DFT results

[PBEsol] β-HgS (F-43m): mean atomic volume = 25.6 A^3/atom [expt.: volume 25.05 Å³/atom (diffraction)]
[r2SCAN] SrMg₃Ga (Cmcm): mean atomic volume = 26.7 A^3/atom
[LDA] Si₂CGe (Pmn2₁), +1.2% [010] uniaxial strain: mean atomic volume = 14.3 A^3/atom
[r2SCAN+rVV10] Pt₂Si₂SO₅ (Cm): mean atomic volume = 14.2 A^3/atom
[r2SCAN] rhombohedral Al4C3 (R-3m): mean atomic volume = 11.5 A^3/atom [expt.: volume 11.42 Å³/atom (diffraction)]
[r2SCAN] Mg3Pd3Zn2 (Immm): mean atomic volume = 15.4 A^3/atom
[PBEsol] KRbNa₂Cd₂Te₄ (C222): mean atomic volume = 33.1 A^3/atom
[PET-MAD-S 1.6 (machine-learned potential)] Rb₂SrSn₂Se₄ (C2/m): mean atomic volume = 33.4 A^3/atom
[LDA] ZnSnF₆ (zinc hexafluorostannate) (R3̄): mean atomic volume = 10.3 A^3/atom
[r2SCAN] Cs₂MgH₄ (I4/mmm): mean atomic volume = 19.5 A^3/atom [expt.: Cs2MgH4 (Pnma): volume 23.59 Å³/atom (diffraction)]
[PBEsol] MgSO4 (Cmcm): mean atomic volume = 11.9 A^3/atom [expt.: volume 11.03 Å³/atom (300 K, diffraction)]
[LDA] InTaO₄ (indium tantalate) (C2/m), +1.5% [010] uniaxial strain: mean atomic volume = 14.0 A^3/atom [expt.: unstrained InTaO4 (P2/c): volume 11.98 Å³/atom (diffraction)]
[rVV10] PbClI (Pnma): mean atomic volume = 31.1 A^3/atom
[r2SCAN+rVV10] Zr₂SSeTe₂ (P3m1), biaxially strained by -2% in the (0001) plane: mean atomic volume = 26.9 A^3/atom
[LDA] Mo₂CSi (Pmm2): mean atomic volume = 12.4 A^3/atom
[OFR2] SiSe₂ (silicon diselenide) (I4̄2d), biaxially strained by +1.2% in the (001) plane: mean atomic volume = 25.9 A^3/atom [expt.: unstrained SiSe2 (Ibam): volume 28.25 Å³/atom (diffraction)]
[r2SCAN] K₂HgSiSe₄ (I4̄2m): mean atomic volume = 27.6 A^3/atom
[r2SCAN] MgCu₂In (Fm3̄m): mean atomic volume = 15.6 A^3/atom
[r2SCAN+rVV10] K2HgSnSe4 (I-42m), -3% biaxial strain in the (001) plane: mean atomic volume = 26.8 A^3/atom [expt.: unstrained K2HgSnSe4 (I-42m): volume 28.27 Å³/atom (diffraction)]
[mBEEF] Rb₃CdH₅ (I4/mcm): mean atomic volume = 22.9 A^3/atom
[r2SCAN] BaTlSe₆I (P6̄m2): mean atomic volume = 36.6 A^3/atom
[PBEsol] Na2BaSrAs2 (P-4m2): mean atomic volume = 32.1 A^3/atom
[PET-OMat-S (machine-learned potential)] Sc2AgZn (Cmcm): mean atomic volume = 19.6 A^3/atom
[SevenNet-l3i5+D3(BJ) (machine-learned potential)] BaSbAsO₆ (P312), under 4 GPa pressure: mean atomic volume = 14.3 A^3/atom